r2SCAN+SOC predicts that the (101) surface of Ta5Cu4Ge4 [I4/m] (10.3 Å film) has a near-Fermi-level density of states (DOS, window half-width ≈ 0.2 eV) of 0.431 states/eV per atom. PBEsol+DMFT predicts that the (101) surface of CaV2Ga4 [I4/mmm] (4.0 Å film) has a computed bandgap of 0.0 eV. r2SCAN+D3(BJ) predicts that the (001) facet of Ti$_{3}$Nb$_{2}$ [I4/mmm] (14.5 Å thin film) has a specific surface energy of 2.2 J/m^2. PBEsol predicts that Sb substituting for Ni in H2NiC2N4 [Pnnm] (1 in 4) (remark: doubtful) has a computed widest DOS gap near the Fermi level E$_{F}$ of 0.694 eV. LDA gives a free-standing 2D crystal of VOF$_{3}$ [Cmc2$_{1}$] (1 monolayer) a computed bandgap of 3.4 eV. r2SCAN gives a gallium atom occupying an aluminum lattice site ($\mathrm{Ga_{Al}}$) (site 3 of 5) in Mo$_{2}$PtAl$_{9}$ [R3] (1 in every 36 substituted) a lattice parameter a of 4.923 Å, a lattice parameter c of 25.96 Å, a mean distance between the dopant and its 12 nearest neighbours of 2.799 Å and a change in average atomic volume of 0.045 %. PBEsol gives Cs₃KRb₂S₆ [#44] a hole effective mass m$_{h}$* harmonically averaged over directions of 2.579 m_0, a Voigt–Reuss–Hill shear modulus of 4.50 GPa, a Young's modulus (Voigt–Reuss–Hill average) of 12.23 GPa, a frequency of the highest optical mode at Γ in the computed cell of 483.4 cm⁻¹, an E$_{mix}$ (ref. CsRbS$_{2}$ and CsKS$_{2}$, both Imm2) of -0.081 meV per atom and a polycrystalline Poisson's ratio ν (Hill average) of 0.359. HISS gives the (110) facet of MnNi$_{2}$Zn [Fm$\bar{3}$m] (4.0 Å thin film) a near-Fermi-level density of states (DOS, window half-width ≈ 0.2 eV) of 0.340 states/eV per atom and a maximum local spin moment of 4.355 μ_B. PET-MAD-S 1.6 (machine-learned potential) predicts that the (100) surface of BaZnP [C2/m] (11.4 Å film) has a specific surface energy of 0.8 J/m^2. r2SCAN predicts that MgHfZn$_{2}$ [Fm$\bar{3}$m] has a formation energy per atom of -0.1 eV atom⁻¹. B3PW91 predicts that a nitrogen atom occupying a carbon lattice site ($\mathrm{N_{C}}$) (site 4 of 8) in TiSi$_{7}$C$_{8}$ [P3m1] (12.5% N substitution) (remark: doubtful) has a net spin magnetic moment per cell of 0.040 μ_B and a maximum local spin moment of 0.034 μ_B. r2SCAN predicts that the (100) facet of orthorhombic VIr (5.8 Å thin film) has a workfunction of 4.6 eV. HSE06 gives the (010) facet of MgPtPd$_{4}$ [Cmmm] (5.8 Å thin film) a workfunction of 5.0 eV. r2SCAN predicts that AgBi$_{2}$SbTe$_{4}$ [I4/mmm] has a cell volume per atom of 31 Å³ per atom. r2SCAN gives In substituting for Cd (4-fold site) in NaCd4As3 [R-3m] (1 in 16) a lattice parameter a of 4.505 Å, a lattice parameter c of 33.84 Å, a mean distance between the dopant and its 4 nearest neighbours of 2.765 Å and a change in average atomic volume of 0.889 %. HSE06 predicts that a lead atom occupying a tin lattice site ($\mathrm{Pb_{Sn}}$) in Cu$_{2}$CdSnS$_{2}$Se$_{2}$ [Fmm2] (1 in every 4 substituted) (remark: doubtful) has a computed widest DOS gap near the Fermi level E$_{F}$ of 0.639 eV. PET-OMAD-S (machine-learned potential) predicts that ordered Ga$_{0.8}$Al$_{0.2}$P$_{0.2}$Sb$_{0.8}$ [Imm2] has a cell volume per atom of 27 Å³ per atom. sX-LDA predicts that the (100) facet of InAl$_{2}$P$_{2}$Sb [I$\bar{4}$m2] (4.1 Å thin film) has an electron affinity of 3.7 eV. MACE-MPA-0 (machine-learned potential) predicts that Ni$_{6}$TiSi$_{2}$Ge$_{2}$ [Amm2] has a formation energy per atom of -0.5 eV atom⁻¹. r2SCAN gives Pd$_{3}$In$_{7}$ [Im$\bar{3}$m] a lattice parameter a of 9.499 Å. As measured, it has a = 9.432 Å (single crystal, single-crystal X-ray diffraction). r2SCAN-L gives FeCo3Ga4 [P4/mmm] a near-Fermi-level density of states (DOS, window half-width ≈ 0.4 eV) of 0.512 states/eV per atom, a spin polarisation of the electronic states near the Fermi level of -17.54 % and a maximum local spin moment of 2.256 μ_B. r2SCAN predicts that Zn$_{2}$SnSe$_{4}$ [I$\bar{4}$2m] has a lattice parameter a of 5.681 Å and a lattice parameter c of 11.21 Å. r2SCAN+SOC predicts that Si substituting for Ge (site 2 of 3) in Sn3Ge5 [Fmm2] (1 in 20) has a near-Fermi-level density of states (DOS, window half-width ≈ 0.4 eV) of 0.059 states/eV per atom. PBEsol gives Ta2SnSe4 [Imm2] a cell volume per atom of 23 Å³ per atom. PBEsol+D3(BJ) gives a neutral Mg vacancy in MgBe2N2 [P-3m1] (45-atom cell) (remark: doubtful) a net spin magnetic moment per cell of 0.000 μ_B. HSE06 gives a neutral Hf vacancy in HfCo5 [F-43m] (24-atom cell) (remark: doubtful: the run may have ended in a false, metastable or unconverged electronic or spin state) a spin polarisation of the electronic states near the Fermi level of 7.83 %, a net spin magnetic moment per cell of 36.27 μ_B and a maximum local spin moment of 2.268 μ_B. PBEsol gives the (010) facet of Bi$_{2}$Te$_{2}$Se [P2$_{1}$/m] (10.8 Å thin film) (remark: doubtful: the cell's symmetry or starting geometry may have kept it from a lower structure) an ionization potential of 5.1 eV. r2SCAN gives a slab model of the (010) surface of Sc$_{2}$Ni$_{2}$Zn (roughly 8 angstroms thick, using the ordered phase's crystallographic axes, outermost nickel atoms replaced by iridium) a near-Fermi-level density of states (DOS, window half-width ≈ 0.2 eV) of 0.607 states/eV per atom. r2SCAN+rVV10 gives a neutral selenium vacancy defect ($\mathrm{Vac_{Se}}$) (site 3 of 5) in ordered Sn$_{0.75}$Ge$_{0.25}$S$_{0.75}$Se$_{1.25}$ [P3m1] (relative to the pure elements, supercell of 48 atoms) a defect formation energy of 1.6 eV. PBEsol gives the (10$\bar{1}$0) facet of Zr$_{3}$RuRh$_{2}$ [P$\bar{3}$m1] (8.0 Å thin film) a near-Fermi-level density of states (DOS, window half-width ≈ 0.2 eV) of 0.717 states/eV per atom. LDA gives the (010) surface of Au3In2Bi [Cmcm] (3.8 Å film) a computed bandgap of 0.0 eV. r2SCAN+rVV10 predicts that a neutral Nb-on-K antisite in KNbO3 [Amm2] (30-atom cell, from the pure elements) (remark: doubtful: this method may have relaxed the cell to another structure than the given one) has a defect formation energy of 3.1 eV.